crystal	space group	case	measured	functional	calculated bandgap energy [eV]
alpha-cristobalite silica	P4_32_12	-2% [110] uniaxial strain	unstrained SiO2 (amorphous, fused silica): band gap = 9.0 eV (298 K)	PBE0@PBE	8.1
InGaO3	R-3	-2% biaxial strain in the (0001) plane	unstrained InGaO3 (β-Ga2O3 type, C2/m): band gap = 3.3 eV (approximate)	DFT-PBE	1.7
ordered Ge0.5Si2.5N4	R-3m	-3% (0001) biaxial strain	-	HSE06@PBE	4.0
ordered Al0.75Ga0.25N	Pm-3m	+0.75% (001) biaxial strain	Al0.75Ga0.25N (alloy, wurtzite, P63mc): band gap = 5.25 eV (film, 300 K, deep-UV photoluminescence)	DFT (LDA)	1.6